Calculated properties

- CuO in F$\bar{4}$3m, #216, uniaxial strain ε = -2.4% along [110]: r2SCAN meta-GGA (remark: without LO-TO splitting) highest phonon wavenumber at q = 0 (without LO–TO splitting) 327 cm⁻¹ [lab value: unstrained CuO (monoclinic tenorite, C2/c): highest zone-centre phonon 633.5 cm⁻¹ (powder, in situ Raman)]
- ordered W$_{0.25}$Mo$_{0.75}$S$_2$ in P$\bar{6}$m2, #187: GFN1-xTB (tight binding) (remark: doubtful: it relaxed to a cell whose proportions differ from the given one's by over 8%) V/N 17.6 A^3/atom
- CoPt5Cu6 in P-62m: PBEsol+DMFT maximum dynamically screened moment of a d shell in the paramagnetic state 1.369 μB, maximum instantaneous local moment of a d shell 1.784 μB, ratio of the quasiparticle effective mass to the band mass 2.138
- ScMnAsO in P4/nmm, #129: HISS (remark: doubtful; without LO-TO splitting) highest phonon wavenumber at q = 0 (without LO–TO splitting) 504 cm⁻¹
- wurtzite BP, (0001) biaxial strain, ε = -2%: r2SCAN meta-GGA lattice parameter along the a axis 3.124 Å, c lattice constant 5.300 Å, D$_{calc}$ 3.098 g/cm³, nearest-neighbor distance averaged over all atoms 1.927 Å, shortest B–neighbor distance in the first coordination shell 1.927 Å, longest center-to-vertex distance in the B coordination polyhedron 1.973 Å [lab value: unstrained BP (F-43m): density 2.89 g/cm³]
- ScCo$_2$Hf in Fm$\bar{3}$m, #225: DFT (PBEsol) D$_{calc}$ 9.522 g/cm³, nearest-neighbor distance averaged over all atoms 2.684 Å, lattice parameter along the a axis 6.198 Å, ⟨d$_{NN}$⟩ (Hf site, 8-fold coordination) 2.684 Å
- HfPSe in Immm: r2SCAN meta-GGA D$_{calc}$ 8.455 g/cm³, nearest-neighbor distance averaged over all atoms 2.580 Å, lattice parameter along the a axis 3.573 Å, lattice parameter b 5.009 Å, c lattice constant 12.66 Å, ⟨d$_{NN}$⟩ (Hf site, 8-fold coordination) 2.739 Å
- Ba$_2$SrIn$_2$ in P$\bar{3}$m1, #164: HSE06 hybrid DFT density of electronic states g(E) within roughly 0.2 eV on either side of the Fermi level 0.473 states/eV per atom, modulus of rigidity (Hill average) 7.40 GPa, Young's modulus E in the Hill approximation 19.35 GPa, C11 26.42 GPa, C12 16.64 GPa, C13 7.37 GPa
- Cd$_2$OS in P3m1, #156, at p = 1.5 GPa: HSE06 hybrid DFT V/N 20.2 A^3/atom
- Ba$_2$MgTe$_2$F$_2$ in P$\bar{4}$m2, #115: PBE0 calculated band-gap energy 3.85 eV
- Mg4SnSiO8 in F-43m: r2SCAN meta-GGA electron effective mass 0.36 mₑ
- Cd$_3$Hg$_3$Se$_2$Te$_4$ in Cm, #8: r2SCAN+rVV10 calculated E$_g$^dir 0.225 eV
- LuScS2BrCl in Pmm2: r2SCAN meta-GGA (remark: doubtful: it includes the strain energy of another functional's geometry) heat of formation -2.29 eV atom⁻¹
- ordered Cd$_{0.5}$Hg$_{0.25}$Zn$_{0.25}$Se in Cm, #8, (001) biaxial strain, ε = -1.6%: r2SCAN meta-GGA (remark: without LO-TO splitting) highest phonon wavenumber at q = 0 (without LO–TO splitting) 212 cm⁻¹
- calcium ferrite-type SrIn$_2$O$_4$, (001) biaxial strain, ε = -0.8%: r2SCAN meta-GGA lattice parameter along the a axis 9.772 Å, lattice parameter b 3.250 Å, c lattice constant 11.61 Å, D$_{calc}$ 6.871 g/cm³, nearest-neighbor distance averaged over all atoms 2.222 Å, shortest Sr–neighbor distance in the first coordination shell 2.536 Å [lab value: SrIn2O4 (Pnma): a = 9.809, b = 3.265, c = 11.449 Å (diffraction, on the paper's own axes)]
- B5N4P in I-4, +0.8% uniaxial strain along [001]: DFT (PBEsol) V/N 7.0 A^3/atom
- RhNiHg$_2$ in P4/mmm, #123: DFT-LDA lowest Γ-point phonon frequency excluding acoustic modes (imaginary reported as negative) 42.57 cm⁻¹
- SiS$_2$ in P3$_2$21, #154, at p = 4.5 GPa: r2SCAN meta-GGA V/N 19.7 A^3/atom [lab value: SiS2 (I-42d) at ambient pressure: volume 21.34 Å³/atom (diffraction)]
- Zr$_2$CS MAX phase in P6$_3$/mmc, #194: r2SCAN meta-GGA electrical resistivity at 300 K 15.9 μΩ·cm [lab value: resistivity 176 μΩ cm (211 MAX phase, hexagonal, ceramic, 99.2% dense, 293.15 K, four-probe)]
- MgCd$_3$Hg$_2$Te$_6$ in P3m1, #156: mTASK electron effective mass 0.10 mₑ
- CrC in Fm-3m, +1.6% biaxial strain in the (110) plane: r2SCAN meta-GGA density of electronic states g(E) within roughly 0.2 eV on either side of the Fermi level 0.394 states/eV per atom, mean Fermi speed 3.022 10⁵ m/s, spin polarization near the Fermi level 68.30 %, max. atomic spin moment m$_s$ 2.040 μB, ΔE vs. the undeformed cell 4.768 meV/atom, half-trace of the in-plane stress tensor (compression negative) 5.840 GPa
- Ta$_5$Cu in Cmmm, #65: PET-MAD-S 1.6 (machine-learned potential) heat of formation 0.15 eV atom⁻¹
- TaRu$_2$Al in Fm$\bar{3}$m, #225, constrained to the TaCo$_2$Al lattice: r2SCAN meta-GGA (remark: without LO-TO splitting) highest phonon wavenumber at q = 0 (without LO–TO splitting) 372 cm⁻¹
- Al$_3$PAs$_2$ in Cmc2$_1$, #36: r2SCAN meta-GGA calculated band-gap energy 2.18 eV
- ordered Hf$_{0.5}$Zr$_{0.5}$SiO$_4$ in I$\bar{4}$, #82, (001) biaxial strain, ε = -2.4%: DFT (PBEsol) lowest Γ-point phonon frequency excluding acoustic modes (imaginary reported as negative) 170.2 cm⁻¹, direction-averaged lattice contribution to the thermal conductivity at 300 K 14.20 W/m-K, lattice thermal conductivity κ$_⊥$ (normal to c) at 300 K 16.54 W/m-K, c-axis κ$_{lat}$ at 300 K 9.534 W/m-K, average κ$_L$ at 300 K (isotopically pure) 14.35 W/m-K
- Pt$_3$SeS$_3$Te$_2$ in P3m1, #156, (0001) biaxial strain, ε = +2.4%: r2SCAN meta-GGA density of electronic states g(E) within roughly 0.2 eV on either side of the Fermi level 0.382 states/eV per atom
- HfNiSi in P4/nmm, #129: PET-OMat-S (machine-learned potential) lowest Γ-point phonon frequency excluding acoustic modes (imaginary reported as negative) 105.5 cm⁻¹
- TiCo2Pt in P4/mmm, -2.25% biaxial strain in the (001) plane: PBEsol+SOC density of electronic states g(E) within roughly 0.2 eV on either side of the Fermi level 0.869 states/eV per atom, max. atomic spin moment m$_s$ 1.089 μB, highest atom-resolved orbital moment m$_L$ in absolute value 0.066 μB
- Hf$_5$Sc$_3$In in Fmm2, #42: rev-vdW-DF2 density of electronic states g(E) within roughly 0.4 eV on either side of the Fermi level 1.244 states/eV per atom
- ordered In$_{0.8}$Al$_{0.2}$P$_{0.2}$Sb$_{0.8}$ in R3m, #160: PBEsol+D3(BJ) (remark: doubtful: it includes the strain energy of another functional's geometry) heat of formation 0.02 eV atom⁻¹
- LiCa2NSe in P4/mmm: r2SCAN meta-GGA D$_{calc}$ 3.228 g/cm³, nearest-neighbor distance averaged over all atoms 2.389 Å, lattice parameter along the a axis 4.806 Å, c lattice constant 4.010 Å, ⟨d$_{NN}$⟩ (Se site, 12-fold coordination) 3.219 Å
- Ti$_3$Al in Pmmn, #59: DFT (PBEsol) K$_0$ 122 GPa [lab value: Ti3Al (P63/mmc): bulk modulus 113 GPa]